## monoclinic USb2O6 (C2/m)
HSE06+D3(BJ) results
theoretical max. energy gap near E_F: 2.606 eV
theoretical E_gap (HOMO-LUMO): 2.606 eV

## triclinic CdPb3SSe3 (P1), neutral cadmium antisite on the lead site (site 1 of 3), 32-atom simulation cell
DD-RSH-CAM results
theoretical max. energy gap near E_F: 1.397 eV
theoretical E_gap (HOMO-LUMO): 1.397 eV

## triclinic Mo2AlLiO8 (P-1), substitutional tungsten on the molybdenum site (site 1 of 2), substituted fraction x = 1/8
r2SCAN0 results
remark: doubtful: the cell isn't fully relaxed
theoretical max. energy gap near E_F: 6.410 eV
theoretical E_gap (HOMO-LUMO): 6.410 eV

## rhombohedral FeBiLa2O6 (R3)
HSE06 results
remark: doubtful: two programs disagree under PBEsol
theoretical max. energy gap near E_F: 3.302 eV
theoretical E_gap (HOMO-LUMO): 3.302 eV
maximum local spin moment: 4.188 μ_B

## triclinic Nb2S9 (P-1), substitutional tellurium on the sulfur site (site 5 of 9), 2.78% Te doping
rVV10 results
theoretical max. energy gap near E_F: 0.745 eV
theoretical E_gap (HOMO-LUMO): 0.745 eV

## antiperovskite Ca3SnO (Pm-3m)
HSE06 results
theoretical max. energy gap near E_F: 0.404 eV
theoretical E_gap (HOMO-LUMO): 0.404 eV

## fluorite CeO2, substitutional tungsten on the cerium site, substituted fraction x = 1/16
r²SCAN results
theoretical max. energy gap near E_F: 1.984 eV
theoretical E_gap (HOMO-LUMO): 0.090 eV
observed: undoped CeO2 (fluorite, Fm-3m): band gap = 3.23 eV (diffuse reflectance)

## orthorhombic ordered Mg0.5Hg0.5Se (Pmn2_1), neutral interstitial oxygen atom, 32-atom simulation cell
HSE06 results
theoretical max. energy gap near E_F: 1.349 eV
theoretical E_gap (HOMO-LUMO): 1.349 eV

## monoclinic TaLaO4 (P2_1/c), substitutional tin on the tantalum site, 25% Sn doping
HSE06 results
theoretical max. energy gap near E_F: 3.579 eV
theoretical E_gap (HOMO-LUMO): 1.688 eV
M_tot per cell: 1 μ_B
maximum local spin moment: 0.788 μ_B

## tetragonal Al2Ga5Sb7 (I-4m2), substitutional arsenic on the antimony site (site 4 of 4), substituted fraction x = 1/14
GGA-PBEsol results
theoretical max. energy gap near E_F: 0.322 eV
theoretical E_gap (HOMO-LUMO): 0.322 eV

## rhombohedral TaBiSn2O6 (R3), substitutional antimony on the tin site (site 2 of 2), substituted fraction x = 1/8
HSE06 results
theoretical max. energy gap near E_F: 2.660 eV
theoretical E_gap (HOMO-LUMO): 0.000 eV

## CsK2ScP2O8 (P-3m1), neutral Cs-on-K antisite, 28-atom cell
SOGGA results
theoretical max. energy gap near E_F: 4.132 eV
theoretical E_gap (HOMO-LUMO): 4.132 eV

## VInO4-V, substitutional lithium on the vanadium site, substituted fraction x = 1/4
r²SCAN results
theoretical max. energy gap near E_F: 0.765 eV
theoretical E_gap (HOMO-LUMO): 0.000 eV

## rhombohedral Ga8NP7 (R3), neutral gallium antisite on the phosphorus site (site 3 of 3), 32-atom simulation cell
HSE06 results
theoretical max. energy gap near E_F: 0.377 eV
theoretical E_gap (HOMO-LUMO): 0.377 eV

## monoclinic GaV3O8 (Cm)
LDA results
remark: doubtful: the moment doesn't fit the electron count, so bands are partly filled on this k-mesh
theoretical max. energy gap near E_F: 1.439 eV
theoretical E_gap (HOMO-LUMO): 0.000 eV

## orthorhombic Ge2N2O (Cmc2_1), substitutional phosphorus on the nitrogen site, 6.25% P doping
HSE06 results
theoretical max. energy gap near E_F: 4.066 eV
theoretical E_gap (HOMO-LUMO): 4.066 eV